Simulation summary

Compound, Space group, Theory, Bulk modulus [GPa], experiment
Mg2MnTiN4, P2/m, PBEsol, 206, -
potassium platinum vanadium sulfide KPtVS4, "P42/mnm, #136", r2SCAN+rVV10, 24, -
GeSe, Pnnm, r2SCAN+D4, 24, GeSe (Pnma): bulk modulus = 37.9 GPa
Li4MgIn2SiTe4Se4, P-42m, r2SCAN+rVV10, 34, -
AgCa10O26P6, "P-3, #147", r²SCAN, 94, -
manganese tantalum oxide MnTa3O6, "C2/m, #12", r²SCAN, 212, -
FeAsO4·H2O, "C2/c, #15", r2SCAN+U, 64, -
Ti-Ga compound Ti5Ga3, "P63/mcm, #193", r²SCAN, 126, -
Sc4GeP3, Pm-3m, r²SCAN, 96, -
Ca4Na2O4Sn3Sr5, "Cmmm, #65", r2SCAN+rVV10, 51, -
CrB-type nickel monoboride, -, r²SCAN, 278, -
tantalum sulfide Ta12S7, "P2/c, #13", r²SCAN, 123, -
titanium tungsten oxide TiWO5, "C2/m, #12", r²SCAN, 152, -
Sc-Mg-Ni compound ScMgNi4, "F-43m, #216", r²SCAN, 150, -
strontium tantalum oxide Sr5Ta6O20, "P21, #4", r2SCAN+rVV10, 129, -
lanthanum uranium nitride La6UN8, "Fm-3m, #225", r²SCAN, 127, -
bismuth rhodium iridium selenide Bi2RhIrSe2, "P21, #4", r2SCAN+rVV10, 125, -
Gd4Ge3NiO13, "P63, #173", r²SCAN, 133, -
As8HNi7TiZr7, "Pm, #6", r²SCAN, 160, -
cadmium nickel fluoride CdNi3F8, "R-3, #148", r2SCAN+U, 125, -
thallium scandium oxide TlScO3, "R3c, #161", r²SCAN, 157, -
barium nickel oxide BaNiO2, "P3121, #152", r2SCAN+U, 92, -
Ta8Pt2C7, P-3m1, r²SCAN, 298, -
Ag8BiCs20Li2Ta9Te40, "F222, #22", r2SCAN+rVV10, 15, -